Relaxed structures from a DFT study of La on Zr's site in ZrO2 (P21/c)

They can include metastable forms and reference structures, such as a clean host or a free molecule. Learned potentials proposed many of the starting structures, and made any amorphous part.

A periodic cell (LaO48Zr23, charge +1), relaxed in r2SCAN with forces of up to 0.34 eV/Å left:
72
Lattice="6.0144 -5.2253 -5.2696 6.0144 5.2253 -5.2696 3.4302 0 10.5104" pbc="T T T"
O 8.513 0.912 -7.035
Zr 10.268 -0.216 -6.811
Zr 7.352 -2.791 -6.353
O 9.105 -1.713 -6.127
O 10.931 1.247 -5.341
O 6.131 3.82 -5.273
O 11.45 -1.249 -5.161
O 6.23 -1.265 -5.149
O 8.102 -3.257 -4.442
O 8.044 1.908 -4.346
Zr 9.85 -2.351 -4.177
Zr 9.954 2.637 -4.192
Zr 6.928 0.199 -3.715
Zr 12.116 0.18 -3.729
O 8.723 -0.751 -3.493
O 5.337 1.3 -2.726
O 10.53 1.314 -2.714
O 5.294 -3.82 -2.648
O 10.989 -1.359 -2.522
O 5.893 -1.327 -2.523
O 5.725 3.77 -2.479
O 7.655 0.826 -1.771
O 12.812 0.849 -1.799
O 2.541 0.88 -1.776
O 7.766 -4.4 -1.652
Zr 9.406 -0.225 -1.519
Zr 14.551 -0.212 -1.547
Zr 4.324 -0.146 -1.51
Zr 6.532 -2.828 -1.104
Zr 6.509 2.39 -1.091
O 8.277 3.458 -0.926
O 3.063 -1.792 -0.84
O 8.277 -1.784 -0.835
O 4.944 1.297 -0.085
O 10.054 1.267 -0.105
O 5.466 -1.316 0.081
O 10.548 -1.262 0.131
O 2.981 -0.801 0.272
O 12.369 1.747 0.813
O 7.214 -3.453 0.867
O 7.234 1.76 0.851
Zr 8.965 -2.392 1.135
Zr 8.977 2.808 1.083
La 1.02 0.102 1.502
Zr 6.019 0.218 1.525
Zr 11.204 0.217 1.531
O 7.735 -0.886 1.822
O 12.939 -0.836 1.776
O 7.84 4.375 1.769
O 9.65 -3.887 2.526
O 4.399 1.315 2.531
O 9.57 1.325 2.519
O 4.714 -1.338 2.674
O 10.085 -1.326 2.744
O 10.13 3.841 2.725
O 6.723 0.823 3.46
Zr 8.481 -0.251 3.74
Zr 3.484 -0.13 3.933
Zr 10.614 2.325 4.132
Zr 5.619 -2.853 4.183
Zr 5.618 2.417 4.165
O 7.294 3.48 4.417
O 7.303 -1.739 4.454
O 9.152 -3.926 5.086
O 9.167 1.213 5.159
O 4.081 1.286 5.243
O 4.568 -1.262 5.406
O 6.379 1.718 6.09
Zr 8.128 -2.416 6.382
Zr 8.056 2.804 6.366
Zr 5.231 0.203 6.863
O 6.945 -0.908 7.141

A periodic cell (LaO96Zr47, charge +1), relaxed in r2SCAN with forces of up to 0.10 eV/Å left:
144
Lattice="-4.2916 10.4506 -5.2504 -4.2916 -10.4506 -5.2504 -6.8758 0 10.5295" pbc="T T T"
La -7.59 0.107 -9.016
O -8.892 -1.449 -7.722
O -6.937 -4.381 -7.045
O -6.834 0.864 -6.908
Zr -10.359 -0.21 -6.763
Zr -8.117 -2.842 -6.352
Zr -8.12 2.388 -6.334
O -6.344 -1.742 -6.2
O -6.373 3.471 -6.062
O -4.571 -9.146 -5.441
O -4.539 -3.938 -5.388
O -4.557 6.436 -5.363
O -9.688 1.258 -5.321
O -4.487 1.307 -5.282
O -9.198 -1.264 -5.128
O -7.355 -3.452 -4.428
O -7.381 1.791 -4.376
Zr -5.624 -2.396 -4.164
Zr -5.606 -7.639 -4.145
Zr -10.771 -2.377 -4.137
Zr -5.637 2.862 -4.113
Zr -5.706 8.029 -4.148
Zr -8.523 -5.007 -3.727
Zr -3.394 -5.005 -3.737
Zr -8.531 0.218 -3.723
Zr -3.367 0.247 -3.679
Zr -8.562 5.435 -3.722
Zr -3.386 5.44 -3.713
O -6.789 -6.091 -3.461
O -6.779 -0.835 -3.494
O -11.962 -0.882 -3.388
O -6.807 4.385 -3.437
O -4.977 -3.868 -2.761
O -5.02 -9.057 -2.652
O -10.106 -3.872 -2.729
O -10.124 1.349 -2.702
O -4.972 1.368 -2.71
O -4.972 6.534 -2.749
O -4.45 -6.557 -2.522
O -9.621 -1.328 -2.512
O -4.494 -1.335 -2.52
O -9.614 3.879 -2.51
O -4.471 3.896 -2.509
O -7.783 -4.375 -1.81
O -2.657 -4.359 -1.808
O -12.93 0.884 -1.8
O -7.8 0.854 -1.781
O -2.653 0.873 -1.792
O -7.797 6.105 -1.795
Zr -6.047 -5.458 -1.534
Zr -6.047 -0.2 -1.525
Zr -11.158 -0.119 -1.511
Zr -6.054 5.031 -1.518
Zr -8.931 -2.814 -1.125
Zr -3.857 -2.829 -1.116
Zr -8.94 2.417 -1.087
Zr -3.826 2.415 -1.079
Zr -8.971 7.637 -1.093
O -7.229 -6.978 -0.818
O -12.403 -1.777 -0.838
O -7.21 -1.76 -0.85
O -2.177 -1.724 -0.83
O -7.218 3.482 -0.811
O -2.086 3.48 -0.832
O -7.26 8.729 -0.788
O -10.54 -3.969 -0.105
O -5.422 -3.971 -0.113
O -10.508 1.308 -0.081
O -5.403 1.275 -0.098
O -10.55 6.521 -0.093
O -5.391 6.5 -0.105
O -10.047 -6.485 0.114
O -4.902 -6.504 0.106
O -10.003 -1.306 0.093
O -4.931 -1.261 0.119
O -10.023 4.001 0.12
O -4.906 3.966 0.117
O -12.493 -0.793 0.266
O -8.215 -8.706 0.83
O -8.232 -3.476 0.819
O -3.111 -3.489 0.816
O -3.075 1.759 0.836
O -13.347 1.936 0.811
O -8.22 6.977 0.835
O -13.418 -3.328 0.919
O -8.222 1.751 0.856
Zr -6.473 -7.63 1.099
Zr -11.513 -2.583 1.07
Zr -6.492 -2.392 1.104
Zr -6.48 2.835 1.112
Zr -11.619 2.876 1.102
Zr -9.341 -5.048 1.542
Zr -9.422 0.224 1.526
Zr -4.26 0.224 1.526
Zr -9.394 5.466 1.539
O -7.626 -6.08 1.801
O -7.713 -0.884 1.818
O -2.536 -0.858 1.802
O -12.789 4.422 1.803
O -7.668 4.375 1.823
O -10.932 -3.918 2.535
O -5.825 -3.87 2.515
O -11.041 1.326 2.546
O -5.848 1.349 2.521
O -11.008 6.562 2.529
O -10.481 -6.57 2.747
O -10.757 -1.335 2.681
O -5.368 -1.337 2.74
O -5.336 3.883 2.735
O -10.493 9.084 2.731
O -10.48 3.887 2.766
O -8.631 -4.342 3.461
O -8.711 0.843 3.467
O -3.528 0.852 3.459
O -8.636 6.152 3.491
Zr -6.881 -5.421 3.741
Zr -6.927 -0.204 3.73
Zr -12.11 4.974 3.745
Zr -6.905 5.001 3.711
Zr -12.076 -5.458 3.757
Zr -11.984 -0.115 3.941
Zr -10 7.561 4.136
Zr -9.812 -8.026 4.16
Zr -9.838 -2.841 4.165
Zr -9.808 2.435 4.185
Zr -4.675 2.392 4.153
O -8.045 -6.945 4.394
O -8.14 -1.72 4.435
O -8.079 3.482 4.431
O -6.257 1.28 5.139
O -11.061 9.039 5.258
O -10.929 -6.47 5.375
O -5.797 -1.254 5.359
O -10.903 -1.245 5.41
O -10.916 3.951 5.401
O -9.103 -3.46 6.068
O -9.056 1.766 6.107
Zr -7.36 -2.384 6.343
Zr -7.321 2.829 6.372
Zr -5.105 0.218 6.784
O -8.499 4.4 7.049
O -8.529 -0.859 7.076
O -6.669 1.335 7.757
Zr -7.8 -0.22 8.989

A periodic cell (LaO48Zr23, charge +1), relaxed in HSE06 with forces of up to 0.58 eV/Å left:
72
Lattice="6.0144 -5.2253 -5.2696 6.0144 5.2253 -5.2696 3.4302 0 10.5104" pbc="T T T"
O 8.515 0.917 -7.051
Zr 10.265 -0.216 -6.813
Zr 7.356 -2.786 -6.35
O 9.097 -1.696 -6.111
O 10.94 1.249 -5.343
O 6.12 3.813 -5.275
O 11.438 -1.249 -5.152
O 6.216 -1.269 -5.141
O 8.114 -3.264 -4.461
O 8.058 1.89 -4.362
Zr 9.847 -2.348 -4.179
Zr 9.961 2.63 -4.198
Zr 6.929 0.197 -3.708
Zr 12.119 0.179 -3.725
O 8.711 -0.765 -3.474
O 5.298 -3.814 -2.65
O 5.346 1.296 -2.728
O 10.544 1.313 -2.72
O 10.976 -1.358 -2.513
O 5.884 -1.323 -2.517
O 5.716 3.768 -2.476
O 7.662 0.841 -1.783
O 2.55 0.89 -1.786
O 12.823 0.859 -1.814
O 7.782 -4.389 -1.674
Zr 14.547 -0.213 -1.552
Zr 9.4 -0.223 -1.519
Zr 4.323 -0.147 -1.512
Zr 6.537 -2.828 -1.101
Zr 6.513 2.394 -1.088
O 8.267 3.477 -0.906
O 3.06 -1.781 -0.822
O 8.268 -1.77 -0.821
O 4.957 1.294 -0.092
O 10.063 1.271 -0.108
O 5.462 -1.321 0.083
O 10.535 -1.261 0.139
O 2.983 -0.817 0.274
O 7.244 1.749 0.836
O 12.377 1.732 0.798
O 7.226 -3.467 0.852
Zr 8.96 -2.389 1.132
Zr 8.973 2.806 1.086
La 0.996 0.114 1.49
Zr 6.023 0.218 1.526
Zr 11.204 0.216 1.534
O 7.726 -0.897 1.836
O 12.927 -0.85 1.791
O 7.83 4.361 1.784
O 9.663 -3.888 2.519
O 4.416 1.316 2.526
O 9.581 1.325 2.515
O 4.696 -1.338 2.676
O 10.119 3.841 2.734
O 10.071 -1.329 2.751
O 6.732 0.838 3.443
Zr 8.474 -0.256 3.737
Zr 3.488 -0.123 3.938
Zr 10.615 2.32 4.13
Zr 5.622 -2.859 4.188
Zr 5.625 2.42 4.17
O 7.284 3.491 4.432
O 7.291 -1.729 4.467
O 9.158 -3.92 5.072
O 9.182 1.21 5.149
O 4.094 1.29 5.239
O 4.553 -1.262 5.414
O 6.392 1.706 6.078
Zr 8.122 -2.411 6.383
Zr 8.054 2.803 6.363
Zr 5.237 0.204 6.868
O 6.939 -0.915 7.155

A periodic cell (LaO48Zr23, charge +1), relaxed in DD-RSH-CAM with forces of up to 0.31 eV/Å left:
72
Lattice="6.0144 -5.2253 -5.2696 6.0144 5.2253 -5.2696 3.4302 0 10.5104" pbc="T T T"
O 8.525 0.934 -7.082
Zr 10.257 -0.216 -6.811
Zr 7.363 -2.785 -6.35
O 9.08 -1.659 -6.081
O 10.956 1.253 -5.352
O 6.109 3.798 -5.269
O 6.199 -1.276 -5.125
O 11.422 -1.251 -5.137
O 8.134 -3.285 -4.492
O 8.081 1.851 -4.401
Zr 9.841 -2.344 -4.174
Zr 9.966 2.626 -4.206
Zr 6.931 0.198 -3.709
Zr 12.126 0.179 -3.725
O 8.69 -0.798 -3.441
O 5.302 -3.806 -2.653
O 5.357 1.289 -2.737
O 10.562 1.31 -2.737
O 10.961 -1.353 -2.496
O 5.87 -1.315 -2.503
O 5.7 3.767 -2.464
O 2.567 0.909 -1.804
O 7.679 0.874 -1.812
O 12.842 0.885 -1.84
O 7.802 -4.357 -1.7
Zr 14.543 -0.22 -1.552
Zr 9.394 -0.223 -1.517
Zr 4.322 -0.148 -1.512
Zr 6.542 -2.827 -1.1
Zr 6.514 2.392 -1.086
O 8.247 3.507 -0.879
O 3.049 -1.754 -0.805
O 8.247 -1.738 -0.79
O 4.97 1.292 -0.103
O 10.079 1.276 -0.121
O 5.447 -1.325 0.091
O 10.518 -1.263 0.152
O 2.973 -0.837 0.295
O 7.246 -3.497 0.824
O 7.261 1.722 0.809
O 12.393 1.705 0.772
Zr 8.955 -2.388 1.134
Zr 8.969 2.808 1.085
La 0.985 0.119 1.486
Zr 6.028 0.222 1.525
Zr 11.207 0.217 1.531
O 12.91 -0.877 1.816
O 7.809 4.329 1.815
O 7.706 -0.928 1.866
O 9.68 -3.892 2.506
O 4.443 1.317 2.519
O 9.599 1.325 2.502
O 4.675 -1.342 2.685
O 10.104 3.844 2.744
O 10.053 -1.329 2.763
O 6.758 0.869 3.415
Zr 8.47 -0.261 3.741
Zr 3.484 -0.121 3.936
Zr 10.625 2.316 4.125
Zr 5.628 -2.863 4.188
Zr 5.633 2.42 4.169
O 7.27 -1.701 4.498
O 7.265 3.521 4.465
O 9.169 -3.916 5.057
O 9.201 1.206 5.134
O 4.11 1.293 5.223
O 4.534 -1.258 5.423
O 6.411 1.678 6.052
Zr 8.111 -2.403 6.388
Zr 8.049 2.801 6.364
Zr 5.242 0.207 6.868
O 6.923 -0.935 7.183
